First-principles data

Al2LaO6Y [#121] by GGA-PBE -> average volume per atom 10.7 Å^3/atom
barium iodide [#62] by PBEsol+D3 -> average volume per atom 40.1 Å^3/atom; vs experiment: volume = 42.18 Å³/atom (diffraction)
C15 LaMg2 [#227] by GGA-PBEsol -> average volume per atom 27.3 Å^3/atom; vs experiment: volume = 28.49 Å³/atom (295 K, diffraction)
O9Pb3Sn2Ti [#6], (001) biaxial strain, ε = +1.6% by GGA-PBEsol -> average volume per atom 13.6 Å^3/atom
beta-platinum dioxide [#58], (001) biaxial strain, ε = -2.4% by PET-OMat-S (machine-learned potential) -> average volume per atom 10.7 Å^3/atom
AlGa4InP6 [#156] by MACE-MPA-0 (machine-learned potential) -> average volume per atom 21.9 Å^3/atom
Ta2Co [I4/mcm] by PET-OMat-S (machine-learned potential) -> average volume per atom 15.5 Å^3/atom; vs experiment: volume = 15.49 Å³/atom (diffraction)
Gd2GaAlO6 [C2/m] by MACE-MPA-0 (machine-learned potential) -> average volume per atom 12.0 Å^3/atom